DFT results

Compound, Symmetry, System, experiment, Functional, Remark, Result
Al₂CuO₄ spinel, -, -, volume 9.33 Å³/atom (diffraction), r2SCAN, -, volume 9.4 Å³/atom
ordered W₀.₅Mo₀.₅Te₂, "P-3m1, No. 164", -, -, rev-vdW-DF2, -, volume 25.4 Å³/atom
RuTiSr₂O₆, "P4/mmm, No. 123", at 6 gigapascals, -, HSE06, doubtful, net magnetic moment 0.20 μB/atom
CdTe, "I-4m2, No. 119", at the lattice parameters of HgTe, -, PBEsol, doubtful, density of states within about 0.2 eV of the Fermi level 0.355 states/eV per atom
w-BN, "P6₃mc, No. 186", +1% (11-20) biaxial strain, unstrained BN (F-43m): volume 5.91 Å³/atom (diffraction), non-SCC DFTB (tight binding), -, volume 6.5 Å³/atom
ordered AlAs₀.₅Sb₀.₅, "P3m1, No. 156", uniaxial strain ε = +4.5% along [1-100], -, PBE, -, volume 27.5 Å³/atom
WS₂, -, nanosheet, -, PBE, -, computed band gap 1.82 eV
Cu₆SbAsS₈, "Pm, No. 6", "(100) plane strained biaxially by +2.4%, remaining dimensions unchanged", -, LDA, -, density of states within about 0.4 eV of the Fermi level 0.413 states/eV per atom
MgCdZn2Te4, Pm, -, -, HSE06, -, computed smallest direct gap 2.001 eV
Hg₂CuCo, "P4/mmm, No. 123", -, -, BLYP, -, computed band gap 0.00 eV
ordered W₀.₅Mo₀.₅S₂, "P-6m2, No. 187", strained +3.6% in shear between [1-100] and [0001], "unstrained W0.5Mo0.5S2 (alloy, P63/mmc): band gap 1.4 eV (photoluminescence at ambient conditions)", B3LYP, -, computed band gap 1.82 eV
Cr₂Te₃, "R-3, No. 148", -, Cr2Te3 (P-31c): volume 24.27 Å³/atom (diffraction), PBEsol, -, volume 23.0 Å³/atom
ZrNCl, -, "nanosheet, biaxial in-plane strain ε = +2.4%", -, PBEsol, -, mean distance to the nearest neighbour 2.301 Å; height between the outermost atoms 5.497 Å; shortest distance from N to its first shell of neighbours 2.145 Å; longest distance from N to its first shell of neighbours 2.173 Å
SnCrTe3, -, "sheet, on the lattice of GeCrTe3", -, PBE, -, net magnetic moment 0.58 μB/atom
SbVBr₈, "P2, No. 3", -1.5% (010) biaxial strain, -, PBE+D3(BJ), doubtful: the gap is so narrow that the bands may be inverted, hole mass (harmonic mean over directions) 0.631 m_e
Al3Ta3N8, Pm, "+1.5% biaxial strain in the (001) plane, other dimensions held", -, PBEsol, -, computed band gap 2.04 eV
Ag₂Se, "Fm-3m, No. 225", +2.4% (001) biaxial strain, -, PBE, without LO-TO splitting, highest zone-center phonon frequency 82 cm-1
Pb3P2As4Cl4, P3m1, at 2 GPa, -, LDA, -, computed band gap 0.00 eV
SnGe₁₁, "P3m1, No. 156", -, -, r2SCAN, -, lowest optical phonon at the zone centre (negative if imaginary) 37.45 cm⁻¹
PbInO₂, "P4/mmm, No. 123", -, -, MACE-MPA-0 (machine-learned potential), without LO-TO splitting, highest zone-center phonon frequency 111 cm-1
ordered In₀.₅GaAl₀.₅O₃, "R3, No. 146", strained +1.12% in shear between [0001] and [11-20], -, r2SCAN, doubtful, hole mass (harmonic mean over directions) 2.228 m_e
ScCoSi, Pnma, "-2.25% uniaxial strain along [100], other dimensions held", -, PBEsol, -, computed band gap 0.00 eV
Pb4GeSn3, Cm, -, -, MACE-MPA-0 (machine-learned potential), -, shear modulus (Hill average) 7.70 GPa; Young's modulus (Hill average) 21.31 GPa; Poisson's ratio (Hill average) 0.383; longitudinal speed of sound in a polycrystal 2.414 km/s; transverse speed of sound in a polycrystal 1.050 km/s; elastic Debye temperature 105.6 K
ordered Ge₀.₅Sn₀.₅O, "P4mm, No. 99", at the lattice parameters of CdSnO₂, -, HSE06@PBE, -, computed smallest direct gap 2.582 eV